Simulation summary

Formula	Symmetry	System	Functional	Remark	Result	expt.
monoclinic HfPb2	P21/m	-	OFR2	-	near-Fermi-level density of states (DOS, window half-width ≈ 0.4 eV) 0.443 states/eV per atom	-
cubic HfAuIn	F-43m	-	GGA-PBEsol	-	B0 126 GPa	-
orthorhombic Sr2PdO4	Cmmm	-	HSE	-	calculated smallest direct gap 2.699 eV	-
rhombohedral SrBi2O4	R-3m	ε_[11-20] = +3%, uniaxial	mTASK	-	calculated electronic band gap 3.59 eV	-
orthorhombic BaSrZnP2	Cmc21	-	GGA-PBEsol	doubtful	εs 18.9	-
monoclinic AsSb3Se4Te2	Pm	-	HSE06+D3(BJ)	-	me* 0.13 m_0	-
orthorhombic TiRu	Cmmm	-	RPA@r2SCAN	doubtful: it includes the strain energy of another functional's geometry	formation energy -0.37 eV atom⁻¹	TiRu (Pm-3m): formation enthalpy = -0.798 eV per atom (by calorimetry)
Ba3Si5	P-62m	on the lattice of Sr3Si5	r²SCAN	doubtful	intrinsic resistivity at 300 K 133.4 micro-ohm cm	-
HfPtO4	I41md	-	SG4	-	me* 0.99 m_0	-
orthorhombic Cs2HgCl	Cmcm	-	r²SCAN	doubtful	near-Fermi-level density of states (DOS, window half-width ≈ 0.2 eV) 0.472 states/eV per atom	-
half-Heusler MgPtSb	F-43m	+0.5% biaxial strain in the (110) plane	r²SCAN	-	volume 20.9 Å^3/atom	-
CsB2NbO6	R-3m	-	G0W0+BSE	-	binding energy of the first direct exciton 1.185 eV; n_BSE(589 nm) 1.862	-
tetragonal VNb2	I4/mmm	-	r2SCAN+SOC	-	volume 16.5 Å^3/atom	-
monoclinic Ga2Se2S	Cm	-	LDA	-	directionally averaged hole effective mass (harmonic mean) 0.613 m_0; mixing energy relative to Ga2S3 and Ga2Se3 in the Cmc21 structure 12.62 meV/atom	-
BaMg2O3	Immm	-	HSE	-	calculated electronic band gap 4.70 eV	-
hexagonal Ba2SrBr6	P-62m	-	AM05	-	directionally averaged hole effective mass (harmonic mean) 0.990 m_0	-
orthorhombic ordered HgS0.25Te0.75	Pmm2	-	r2SCAN+D3(BJ)-ATM	-	volume 32.5 Å^3/atom	-
GdYIr3Ga	R3m	-	PET-OMat-S (machine-learned potential)	-	volume 18.2 Å^3/atom	-
InGaAsSb	P4mm	-0.75% biaxial strain in the (001) plane	GGA-PBEsol	-	ρλ figure of merit for basal-plane transport 10.46 10⁻¹⁶ Ω m²; product of resistivity and electron mean free path along the c direction 44.28 10⁻¹⁶ Ω m²; total energy per atom referenced to zero strain 0.824 meV/atom; avg. in-plane stress (+ = tension) -0.714 GPa	-
hexagonal VWS2Te2	P-6m2	-	rVV10	-	total magnetic moment per atom 0.12 μB/atom	-
tetragonal SrMgRh2N2	P4/mmm	-	HSE	-	near-Fermi-level density of states (DOS, window half-width ≈ 0.2 eV) 0.285 states/eV per atom	-
tetragonal SrCa2LaNi	P4/mmm	-	AM05	-	near-Fermi-level density of states (DOS, window half-width ≈ 0.4 eV) 0.852 states/eV per atom	-
cubic Cu7Co	Fm-3m	lattice fixed to that of Rh7Co	r²SCAN	-	mean nearest-neighbour (NN) spacing 2.673 Å; mean Cu-site bond distance (CN = 12) 2.673 Å	-
monoclinic Ga3AlNSb2As	Pm	-	optB88-vdW	doubtful: it includes the strain energy of another functional's geometry	mixing energy relative to Ga3AlNAs3 and Ga3AlNSb3 in the Pm structure -3.045 meV/atom	-
orthorhombic NbMo2Si6	C222	(001) in-plane biaxial strain of -1%	SevenNet-0 (machine-learned potential)	-	lowest zone-center optical phonon frequency (negative if imaginary) 97.21 cm^-1	-
Na2Pd3O4	Immm	-	HISS	-	volume 12.1 Å^3/atom	-
cubic Cr3W5	Im-3m	-	GGA-PBEsol	-	formation energy 0.07 eV atom⁻¹	-
A15 Mo3Si	Pm-3n	-	optB86b-vdW	doubtful	near-Fermi-level density of states (DOS, window half-width ≈ 0.2 eV) 0.503 states/eV per atom	-
rhombohedral MgTa2C	R3m	-	GGA-PBEsol	-	Debye characteristic temperature from elastic data 375.8 K	-
rhombohedral KNdSe2	R-3m	-	PET-OMat-S (machine-learned potential)	without LO-TO splitting	top zone-centre optical mode 167 cm^-1	-
trigonal Na2La2SSe3	P3m1	-	GGA-PBEsol	-	me* 0.63 m_0	-
monoclinic Ba2Cu3AgO4	C2/m	uniaxially strained by +2% along [010], zero transverse strain	r²SCAN	without LO-TO splitting	top zone-centre optical mode 619 cm^-1	-